How well do first-principles methods describe KVO2(IO3)2·H2O (P212121)?

Volume: expt.: 14.29 Å³/atom (293 K, diffraction) | calculated: r2SCAN meta-GGA 14.11 Å³/atom